Simulation summary

wurtzite AlP / DFT-r2SCAN / V/N: 20.6 A^3/atom
CeOTe (P3m1) / DFT-PBE / net spin moment: 0.02 Bohr magnetons per atom
C (Fd-3m) / r2SCAN+rVV10 / V/N: 5.6 A^3/atom; vs expt.: volume = 5.67 Å³/atom (diffraction)
Na3OCl (Pm-3m) / DFT-PBEsol / V/N: 18.1 A^3/atom; vs expt.: volume = 18.18 Å³/atom (diffraction)
Ge1 Na1 (No. 227) / SevenNet-l3i5 (machine-learned potential) / formation enthalpy: -0.02 eV per atom
Al2 C4 Nb3 Ti3 (No. 164), +3% equibiaxial strain in (10-10) / SevenNet-l3i5 (machine-learned potential) / strain energy E<sub>s</sub>: 23.35 meV/atom / average of the two in-plane principal stresses (tension taken as positive): 9.153 GPa
As3 P1 Zn6 (No. 166) / DFT-PBEsol / density: 5.577 g/cc / nearest-neighbor distance averaged over all atoms: 2.461 angstrom / unit cell dimension a: 8.106 angstrom / unit-cell parameter c: 10.17 angstrom / average of the 4 shortest interatomic distances from the Zn site: 2.503 angstrom
Nb2Re2Se7Te (Pm) / revTPSS / DOS near E<sub>F</sub> (about ±0.4 eV): 0.517 states/eV per atom
CsMnBi (P4/nmm), on the lattice of RbMnBi / LAK / net spin moment: 0.00 Bohr magnetons per atom
Fe2 Mn2 Ni1 (No. 42) / MEAM (force field) / lowest optical-branch frequency at the BZ center (negative for an imaginary mode): 57.60 cm-1
elpasolite Cs2NaSbCl6 / optB88-vdW / V/N: 31.3 A^3/atom
S5 Se3 Ti4 (No. 156), ordered P3m1 structure with 15% unlike-atom pairs / rev-vdW-DF2 (remark: doubtful: it includes the strain energy of another functional's geometry) / E − E(P3m1 order, 25% unlike pairs): -8.743 meV/atom
Cr1 Ir3 Si4 (No. 146) / PET-OMat-S (machine-learned potential) (remark: without LO-TO splitting) / highest optical phonon frequency at Γ: 442 cm-1
GeSiO4 (C2221), +2% uniaxial strain along [001] / DFT-PBE / V/N: 15.6 A^3/atom
eta-Fe<sub>5</sub>Si<sub>3</sub>, -2% equibiaxial strain in (0001) / CHGNet 0.3.0 (machine-learned potential) / V/N: 10.9 A^3/atom; vs expt.: unstrained Fe5Si3 (P63/mcm): volume = 11.58 Å³/atom (diffraction)
Fe2 Ni1 Pt1 (No. 47) / DFT-PBE / net spin moment: 1.60 Bohr magnetons per atom
Co1 Fe2 In1 (No. 123) / PET-OMat-S (machine-learned potential) / bulk modulus: 135 GPa
tetragonal Zr<sub>2</sub>Fe / DFT-PBEsol / DOS near E<sub>F</sub> (about ±0.2 eV): 0.975 states/eV per atom
β-quartz GeO<sub>2</sub>, under 3 GPa pressure / HSE06@PBE / calculated bandgap: 5.31 eV; vs expt.: GeO2 (rutile, P42/mnm) at ambient pressure: band gap = 4.68 eV (10 K, optical absorption)
Ge1 S4 Sb2, ultrathin sheet, biaxially strained in plane by -1% / RPBE (remark: doubtful) / E<sub>vac</sub> − E<sub>VBM</sub>: 4.83 eV
AlNbAs2Br2, sheet, +1.6% biaxial strain in its plane / HSE06@PBE / calculated minimum vertical band gap: 1.553 eV
Ge1 Ni1 Pt3 Si3 (No. 6) / DFT-PBEsol (remark: without LO-TO splitting) / highest optical phonon frequency at Γ: 391 cm-1
La5 N4 P1 (No. 12) / DFT-PBEsol / DOS near E<sub>F</sub> (about ±0.2 eV): 0.111 states/eV per atom
SrCa2F6 (P-3m1) / DFT-PBEsol (remark: without LO-TO splitting) / highest optical phonon frequency at Γ: 392 cm-1
K1 O4 Sr1 V1 (No. 19) / PBE+U / net spin moment: 0.00 Bohr magnetons per atom
C3 Ge2 Pb3 Sn2 (No. 160) / DFT (LDA) / V/N: 21.1 A^3/atom
Mg2SnPBr3 (P4/mmm) / SevenNet-l3i5 (machine-learned potential) / bulk modulus: 52 GPa
Br4 Zr1 (No. 13) / GLLB-SC (remark: doubtful) / conduction-band effective mass: 2.68 m_e
As5 Ga6 P1 (No. 156) / DFT-r2SCAN / conduction-band effective mass: 0.07 m_e
cinnabar-type HgSe (No. 152), +4.5% equibiaxial strain in (10-10), other strain components zero / GW (G₀W₀@PBE) / calculated bandgap: 1.47 eV; vs expt.: unstrained HgSe (F-43m): band gap = 0.0 eV (zero-gap material)
As1 Ga3 P2 (No. 156), +1.6% equibiaxial strain in (0001), other strain components zero / PBE+D3 / m<sub>h</sub>* (harmonic average over directions): 0.160 m_e
Ba2 O6 Sn1 Ta1 (No. 123), +1.2% equibiaxial strain in (001) / DFT-PBEsol / unit cell dimension a: 4.198 angstrom / unit-cell parameter c: 8.368 angstrom / density: 7.547 g/cc / nearest-neighbor distance averaged over all atoms: 2.220 angstrom / distance from tantalum to the closest atom in its first coordination shell: 1.946 angstrom / longest Ta–X distance (X = first-shell neighbor): 2.099 angstrom